Calculations on Sn2S3Se in Pm with PBE+D3(BJ) yield a volume of 23.2 Å³ per atom.
With PET-OMat-S (machine-learned potential), we obtain for cubic BaZrO3 in Pm-3m a volume of 15.2 Å³ per atom. Measurements on BaZrO3 (Pm-3m) find a volume of 14.73 Å³/atom (diffraction).
Calculations on AgRhBaAs2 in #119 (-1.5% (001) biaxial strain) with SevenNet-l3i5 (machine-learned potential) yield a volume of 22.4 Å³ per atom.
Calculations on alpha-SnCN2H5I3 in #38 with PET-OMat-S (machine-learned potential) yield a volume of 22.2 Å³ per atom. Measurements on it find a volume of 21.13 Å³/atom (340 K, diffraction).
Calculations on Ga4PAs3 in Amm2 (+3.6% uniaxial strain along [100]) with SevenNet-l3i5 (machine-learned potential) yield a volume of 23.3 Å³ per atom.
Calculations on ZnPbS2 in #156 with vdW-DF-cx yield a volume of 25.6 Å³ per atom.
With LDA+SOC, we obtain for actinium dihydride (AcH2) in #225 a volume of 16.2 Å³ per atom.
With DFT (LDA), we obtain for Ge5C3 in #156 a volume of 14.7 Å³ per atom.
With DFT-PBE, we obtain for Zn4P2S in #123 a volume of 18.0 Å³ per atom.
With DFT-PBE, we obtain for AuHgPb8 in C222 (-1.5% biaxial strain in the (010) plane) a volume of 30.8 Å³ per atom.
Calculations on TiHfZrSr3O9 in #38 (under 20 GPa) with DFT (LDA) yield a volume of 11.8 Å³ per atom.
With MACE-MPA-0 (machine-learned potential), we obtain for MgGeSi2N4 in I-4 a volume of 11.7 Å³ per atom.
Calculations on silica (SiO2) in #180 with r2SCAN+D3(BJ) yield a volume of 13.6 Å³ per atom. Measurements on it find a volume of 13.23 Å³/atom (diffraction).
Calculations on Hg2H in #164 with DFT (LDA) yield a volume of 16.5 Å³ per atom.
With MACE-MPA-0 (machine-learned potential), we obtain for Cu2SiO4 in #141 (remark: doubtful: it relaxed to a cell whose proportions differ from the given one's by over 8%) a volume of 11.7 Å³ per atom.
Calculations on Ta4Se5S3 in #8 with r2SCAN+D3(BJ) yield a volume of 21.3 Å³ per atom.
Calculations on Zn2Sn3O5 in #166 with MACE-MPA-0 (machine-learned potential) yield a volume of 14.0 Å³ per atom.
With SevenNet-0 (machine-learned potential), we obtain for Pd2NdSi2 in #139 a volume of 18.0 Å³ per atom.
Calculations on MnP-type iron arsenide in #62 with DFT-PBEsol yield a volume of 12.9 Å³ per atom. When it is measured, the volume is 13.82 Å³/atom (diffraction).
With PET-MAD-S 1.6 (machine-learned potential), we obtain for α-cadmium orthotellurate (+2% (001) biaxial strain) a volume of 12.8 Å³ per atom.
With CHGNet 0.3.0 (machine-learned potential), we obtain for ZnB2CSi in Pmn21 a volume of 13.0 Å³ per atom.
With DFT-PBEsol, we obtain for CoY2SrO5 in #71 (AFM, alternating (110) planes) a volume of 13.0 Å³ per atom.
With DFT (LDA), we obtain for dicesium trisulfide (Cs2S3) in #36 a volume of 30.5 Å³ per atom. When it is measured, the volume is 34.21 Å³/atom (diffraction).
With DFT-PBEsol, we obtain for MgLiSn in F-43m (+3% uniaxial strain along [111]) a volume of 21.6 Å³ per atom.
With PBE+D3, we obtain for GaIn2Sb3 in #44 a volume of 33.7 Å³ per atom.
With SevenNet-0 (machine-learned potential), we obtain for CuAgAs2S2 in #31 (-2% (010) biaxial strain) a volume of 21.5 Å³ per atom.
With DFT (LDA), we obtain for Na2Sn2O3 in R-3m a volume of 16.9 Å³ per atom.
With PET-OMAD-S (machine-learned potential), we obtain for LiInSe in #123 a volume of 24.4 Å³ per atom.
With DFT-PBE, we obtain for In2PAs in #115 a volume of 28.0 Å³ per atom.
With DFT (LDA), we obtain for MoZrN2 in #164 (+3% (11-20) biaxial strain) a volume of 11.1 Å³ per atom.
With DFT (LDA), we obtain for ruthenium aluminide (RuAl) in #187 a volume of 13.4 Å³ per atom. In the lab, RuAl (Pm-3m) shows a volume of 13.39 Å³/atom (diffraction).
With SevenNet-0 (machine-learned potential), we obtain for CrMoW2N4 in #164 (uniaxial strain ε = -3% along [0001]) a volume of 9.8 Å³ per atom.